Compound  Space group  Case  lab value  Method  Remark  Result
GaCo4  I4/m, No. 87  spins ferromagnetic  -  DFT (LDA)  -  density of states within about 0.4 eV of the Fermi level 1.322 states/eV per atom; spin polarisation near the Fermi level -47.80 %; largest spin moment on one atom 1.271 μB
C12H12N2Te2  P-1, No. 2  at 3 GPa  C12H12N2Te2 (P-1) at ambient pressure: volume 11.63 Å³/atom (93 K, diffraction)  HSE06+D3  -  volume 10 Å³/atom
GeSiO4  Cm, No. 8  Cm order with 50% unlike pairs  -  DFT (r2SCAN)  -  energy relative to the Cm order with 75% unlike pairs -0.774 meV/atom
CuW2Ta2  I4/mmm, No. 139  -  -  DFT (r2SCAN)  -  volume 16 Å³/atom
Pd3PtCu4  P4/mmm  P4/mmm order with 50% unlike pairs  -  hybrid DFT (HSE06)  doubtful: it includes the strain energy of another functional's geometry  energy relative to the Im-3m order 3.205 meV/atom
ZrHf5C2P2  Amm2, No. 38  +1.5% biaxial strain in the (100) plane  -  PET-OMat-S (machine-learned potential)  -  energy relative to the unstrained cell 6.637 meV/atom; mean in-plane stress, positive in tension 4.330 GPa
Bi2MgO6  P4_2/mnm, No. 136  -  band gap 1.61 eV (trirutile)  HSE12  -  calculated band gap 1.4 eV
CoBaSeSO8  Cm, No. 8  spins 120° spiral  -  vdW-DF-cx+U  -  largest spin moment on one atom 2.796 μB
Ga2In2STe5  Cm, No. 8  +4.5% biaxial strain in the (100) plane  -  PET-OMAD-S (machine-learned potential)  -  volume 33 Å³/atom
Al2Pt4MnV  P4mm, No. 99  +2.25% shear strain between [100] and [001]  -  hybrid DFT (HSE06)  -  calculated band gap 0.0 eV
Ag3Cu3La2Sr  P-62m, No. 189  -  -  hybrid DFT (HSE06)  -  density of states within about 0.2 eV of the Fermi level 0.545 states/eV per atom
CoMn2Si  F-43m, No. 216  -  -  SOGGA  -  volume 11 Å³/atom
MoTi3C3N  R3m, No. 160  -  -  DFT (PBEsol)  -  elastic constant C33 537.4 GPa; elastic constant C44 222.6 GPa; Poisson's ratio (Hill average) 0.219; longitudinal speed of sound in a polycrystal 9.672 km/s; transverse speed of sound in a polycrystal 5.802 km/s; elastic Debye temperature 893.4 K
Sr2CuO2I  R-3m  -  -  HSEsol  -  calculated smallest direct gap 4.079 eV
Mg4CsSbP2  P4/mmm, No. 123  -  -  r2SCAN+D3(BJ)  -  calculated smallest direct gap 1.503 eV
CrTlCs2F6  Fm-3m, No. 225  -  -  MACE-MPA-0 (machine-learned potential)  -  shear modulus (Hill average) 13.35 GPa; Young's modulus (Hill average) 34.64 GPa; elastic constant C11 60.36 GPa; elastic constant C12 12.52 GPa; elastic constant C44 8.84 GPa; Poisson's ratio (Hill average) 0.297